Q: What does hybrid DFT (HSE06) give for the EuAl2Ge2 (11-20) surface in P-3m1, trigonal (4.2-Å-thick slab)?
A: The ionization potential is 4.26 eV.

Task: estimate the hybrid DFT (HSE06) result for Li2ZnSiS4 in I-4, tetragonal.
Answer: volume 19.5 Å³ per atom

Task: estimate the DFT-PBEsol result for a nickel-on-tungsten substitution in strontium tungsten oxide (SrWO4) in C2/c, monoclinic (1 of 4 replaced) (remark: doubtful: it relaxed to a cell whose proportions differ from the given one's by over 8%).
Answer: net spin moment of the cell 4 μB and largest spin moment on one atom 1.481 μB

Q: What does r2SCAN+D3(BJ) give for a free-standing 2D crystal of HfSeTe in Pm, monoclinic (1-layer-thick film)?
A: The formation energy is -1.17 eV per atom.

Q: What does HSEsol give for the AgCuAu2Sn2 (010) surface in Cmme, orthorhombic (13.3-Å-thick slab) (remark: doubtful: it includes the strain energy of another functional's geometry)?
A: The surface energy is 0.88 J/m².

Q: What does hybrid DFT (HSE06) give for Ca6NiAs2 in P-62m, hexagonal (remark: doubtful: it includes the strain energy of another functional's geometry)?
A: The formation energy is -0.66 eV per atom.

Task: estimate the hybrid DFT (HSE06) result for Pb2SeTe in R3m.
Answer: calculated smallest direct gap 1.790 eV
Experimentally, PbSe0.5Te0.5 (alloy, Fm-3m) has a band gap of 0.3 eV (300 K, optical gap).

Q: What does AM05 give for a neutral Al-on-As antisite (site 1 of 5) in Ga5Al2As5Sb2 in P1 (28-atom cell)?
A: The calculated widest gap near the Fermi level is 0.334 eV and the calculated gap between filled and empty levels is 0.000 eV.

Task: estimate the DFT-PBEsol result for the HfNi7As2 (100) surface in I4/mmm, tetragonal (7.4-Å-thick slab).
Answer: surface energy 1.67 J/m²

Q: What does HSE12 give for Nb substituting for Hf in HfNiP in Pnma (1 in 8)?
A: The density of states within about 0.4 eV of the Fermi level is 0.288 states/eV per atom.

Q: What does DFT (LDA) give for the TaNbSn (100) surface in I4mm, tetragonal (12.3-Å-thick slab)?
A: The work function is 3.87 eV.

Task: estimate the r2SCAN+SOC result for neutral antisite vanadium on the molybdenum sublattice in V5Mo in P-3m1, trigonal (supercell of 36 atoms).
Answer: density of states within about 0.4 eV of the Fermi level 1.398 states/eV per atom